HfZrO4 [I-4m2]
functional: rev-vdW-DF2
V/N: 14.2 A^3/atom

V2WN3 [P-62c]
functional: DFT (PBEsol)
V/N: 9.0 A^3/atom

SrAl2SnO6 [I-42m]
functional: DFT (r2SCAN)
V/N: 10.3 A^3/atom

GeSSe [P3m1]
functional: DFT (LDA)
V/N: 20.1 A^3/atom

MgSnAs2 [R3m]
functional: DFT (PBEsol)
V/N: 28.2 A^3/atom

Ag2PbAsI [P3m1]
functional: DFT (PBEsol)
V/N: 26.7 A^3/atom

NaLaW2O8 [I-4], +2% [001] uniaxial strain
functional: DFT (PBE)
V/N: 14.5 A^3/atom

HfNbTi2Si4 [Pmmm], (100) plane strained biaxially by +1.6%
functional: DFT (PBE)
V/N: 16.0 A^3/atom

LiBaH3 [Pm-3m]
functional: SevenNet-0+D3(BJ) (machine-learned potential)
V/N: 12.3 A^3/atom

Mn2Te3 [R-3c], +0.8% biaxial strain in the (0001) plane
functional: DFT (PBEsol)
remark: doubtful
V/N: 22.3 A^3/atom

Na3NbO8 [I-42m], (001) plane strained biaxially by -1%
functional: PET-OMAD-S (machine-learned potential)
V/N: 12.2 A^3/atom

Mg4SnSiO8 [P3m1], +1% [0001] uniaxial strain
functional: MACE-MPA-0 (machine-learned potential)
V/N: 11.8 A^3/atom

Pt7NiGe3Si5 [Pm], -1.2% biaxial strain in the (001) plane
functional: DFT (PBEsol)
V/N: 14.9 A^3/atom

SnPt2S6 [P-31m], -2% biaxial strain in the (0001) plane
functional: SevenNet-l3i5+D3(BJ) (machine-learned potential)
V/N: 19.4 A^3/atom

ScSbI6 [R3]
functional: PBE+D3(BJ)
V/N: 38.8 A^3/atom

CsLiCrO4 [F-43m], (111) plane strained biaxially by -3%
functional: DFT (PBE)
V/N: 19.2 A^3/atom

trigonal Te
functional: PBE+SOC
V/N: 35.3 A^3/atom
expt.: volume = 33.77 Å³/atom (diffraction)

AuAlSSe [Pmn21]
functional: DFT (PBEsol)
V/N: 19.1 A^3/atom

TaRuPtCo [Pmmm], at 7.5 gigapascals
functional: vdW-DF-cx
V/N: 13.6 A^3/atom

SnPb5C4Ge2 [P3m1]
functional: PET-MAD-S 1.6 (machine-learned potential)
V/N: 22.2 A^3/atom

MnFePd [I4mm]
functional: DFT (PBE)
V/N: 13.1 A^3/atom

CuAl7 [C2/m], (001) plane strained biaxially by -2.4%
functional: PET-OMat-S (machine-learned potential)
V/N: 15.4 A^3/atom

K2CoNiO3 [C2/c]
functional: PBE+U
V/N: 15.2 A^3/atom

Sc3RuC4 [Immm]
functional: DFT (LDA)
V/N: 11.0 A^3/atom
expt.: volume = 11.51 Å³/atom (293 K, diffraction)

Ga4P2AsSb [Cm]
functional: MACE-MPA-0 (machine-learned potential)
V/N: 23.6 A^3/atom

TaRu2Al [P4/mmm]
functional: DFT (r2SCAN)
V/N: 14.6 A^3/atom

In2GaAlN4 [I-42m]
functional: DFT (PBE)
V/N: 13.4 A^3/atom

ilmenite CdSnO3 [R-3], (0001) plane strained biaxially by -0.5%
functional: MACE-MPA-0 (machine-learned potential)
V/N: 13.5 A^3/atom

Ti3MoAl8 [Imm2], (001) plane strained biaxially by -1.5%
functional: MACE-MPA-0 (machine-learned potential)
V/N: 15.3 A^3/atom

AlW2Mo3 [Pm], (100) plane strained biaxially by +2%
functional: PET-MAD-S 1.6 (machine-learned potential)
V/N: 16.1 A^3/atom

Nb3AlC2 [P63/mmc], +1% biaxial strain in the (0001) plane
functional: CHGNet 0.3.0 (machine-learned potential)
V/N: 13.8 A^3/atom

wurtzite MgO [P63mc]
functional: DFT (LDA)
V/N: 11.7 A^3/atom
expt.: MgO (Fm-3m): volume = 9.34 Å³/atom (diffraction)